Computed values

## MgGeZnSe₃ [P3m1, trigonal], lattice parameters set to MgSnZnSe₃ values
HSE06 hybrid DFT results
calculated E_g: 0.70 eV

## cubic antiperovskite Ca₃GeO [Pm3̄m, cubic]
HSE06 hybrid DFT results
polycrystalline Poisson's ratio ν (Hill average): 0.161
polycrystalline longitudinal elastic wave velocity v_l: 6.402 km s⁻¹
transverse elastic wave velocity in the polycrystal: 4.068 km s⁻¹
elastic Debye temperature θ_D: 482.8 K

## L11 PtCu [R3̄m, rhombohedral], -0.8% isotropic strain within the (101̄0) plane
DFT (PBEsol) results
D(E) averaged from about 0.2 eV below to about 0.2 eV above E_F: 0.427 states/eV per atom
average electron speed at the Fermi level: 7.335 10⁵ m/s
E_strain: 2.222 meV per atom
⟨σ_∥⟩ (tension positive): -3.139 GPa

## BaCdBiH [P4/nmm, tetragonal]
SevenNet-l3i5 (machine-learned potential) results
elastic tensor component C44: 3.25 GPa
polycrystalline Poisson's ratio ν (Hill average): 0.407
polycrystalline longitudinal elastic wave velocity v_l: 2.396 km s⁻¹
transverse elastic wave velocity in the polycrystal: 0.947 km s⁻¹
elastic Debye temperature θ_D: 107.0 K

## WVSi₃C₅ [P3m1, trigonal]
GAM results
D(E) averaged from about 0.2 eV below to about 0.2 eV above E_F: 0.325 states/eV per atom

## MoCu₂ [I4/mmm, tetragonal]
HSE06 hybrid DFT results
elastic tensor component C13: 150.4 GPa
elastic tensor component C33: 210.8 GPa
elastic tensor component C44: 107.9 GPa
polycrystalline Poisson's ratio ν (Hill average): 0.342
polycrystalline longitudinal elastic wave velocity v_l: 5.297 km s⁻¹
transverse elastic wave velocity in the polycrystal: 2.596 km s⁻¹

## Rb2Au6SnGe [R3m]
r2SCAN meta-GGA results
median photon energy of the optical transitions: 1.505 eV

## PbMg2ZnTe4 [Pmm2]
DFT-LDA results
remark: doubtful
m_h* (harmonic average over directions): 0.499 mₑ

## MoNi₄Cu [I422, tetragonal]
r2SCAN meta-GGA results
formation energy from the elements: 0.46 eV/atom

## MoTaS₂Se₂ [P6̄m2, hexagonal]
r2SCAN+D3(BJ) results
volume per atom: 19.9 Å³/atom

## ordered Hg₀.₈Cd₀.₂S₀.₆Se₀.₄ [R3m, rhombohedral]
DFT (PBEsol) results
D(E) averaged from about 0.2 eV below to about 0.2 eV above E_F: 0.360 states/eV per atom

## beta-arsenic tritelluride [R3̄m, rhombohedral], +1.5% isotropic strain within the (0001) plane
r2SCAN+D4 results
calculated E_g: 0.20 eV
expt.: unstrained As2Te3 (C2/m): band gap = 1.0 eV (298 K)

## CsCaBiBr₆ [P3̄1c, trigonal]
r2SCAN meta-GGA results
formation energy from the elements: -1.75 eV/atom

## ordered SnS₀.₅Se₁.₅ [Pmn2₁, orthorhombic]
HSE06 hybrid DFT results
calculated minimum direct energy gap: 1.357 eV

## ordered PbSe₀.₅Te₀.₅, ultrathin sheet
r2SCAN meta-GGA results
remark: doubtful
m_h* (harmonic average over directions): 0.155 mₑ

## Cs₂InH₅ [P4/mmm, tetragonal]
DFT (PBEsol) results
calculated E_g: 1.49 eV

## Hg₇O₃Cl₂ [Pbcm, orthorhombic]
HSE06 hybrid DFT results
volume per atom: 23.7 Å³/atom
expt.: volume = 22.02 Å³/atom (diffraction)

## AgCdPS₄ [I4̄, tetragonal]
DFT (PBEsol) results
volume per atom: 23.4 Å³/atom

## Hf₄Mn [I4/m, tetragonal]
DFT-LDA results
D(E) averaged from about 0.2 eV below to about 0.2 eV above E_F: 0.987 states/eV per atom

## LiAg2SbSe4 [I-4]
r2SCAN0 results
calculated minimum direct energy gap: 2.203 eV

## Fe₃Cu₂ [P3̄m1, trigonal]
EAM (force field) results
VRH shear modulus G: 18.60 GPa
aggregate Young's modulus Y (VRH): 53.31 GPa
elastic tensor component C11: 170.2 GPa
elastic tensor component C12: 125.7 GPa
elastic tensor component C13: 93.26 GPa
elastic tensor component C33: 235.1 GPa

## Sc₂TiO [P6₃/mmc, hexagonal]
DFT (PBEsol) results
D(E) averaged from about 0.2 eV below to about 0.2 eV above E_F: 0.849 states/eV per atom

## Ga₄GeSb₂Se [I4̄2m, tetragonal]
HSE06 hybrid DFT results
CBM effective mass: 0.04 mₑ

## C10H6Cl2N2S2 [P-1], at 4 GPa
r2SCAN+D3(BJ)-ATM results
calculated E_g: 2.22 eV